Simulation summary

With r²SCAN, we obtain for BiCu₂LaO₂Se₂ (P4mm, no. 99) (+1% biaxial strain in the (100) plane) a volume of 18.0 Å^3/atom.
Calculations on rubidium lutetium scandium sulfide (Rb₂LuScS₄) (P3̄m1, no. 164) with GGA-PBEsol yield a volume of 24.3 Å^3/atom.
Calculations on ordered Na₀.₅Li₀.₅Br (P4/mmm, no. 123) with PET-OMAD-S (machine-learned potential) yield a volume of 23.2 Å^3/atom.
With rSCAN, we obtain for NaGaS2 (P-3m1) a volume of 18.5 Å^3/atom.
Calculations on Cd₂PbSTe₂ (P3m1, no. 156) with GGA-PBEsol yield a volume of 32.5 Å^3/atom.
Calculations on face-centered cubic Pd with GFN1-xTB (tight binding) yield a volume of 15.8 Å^3/atom. As measured, it has a volume of 14.75 Å³/atom (diffraction).
Calculations on ruthenium silicide (RuSi) (Cmcm, no. 63) with GGA-PBEsol yield a volume of 14.3 Å^3/atom.
Calculations on ordered Sc₀.₆₂₅Al₀.₃₇₅N (P4mm, no. 99) with r2SCAN+D3(BJ)-ATM yield a volume of 10.3 Å^3/atom.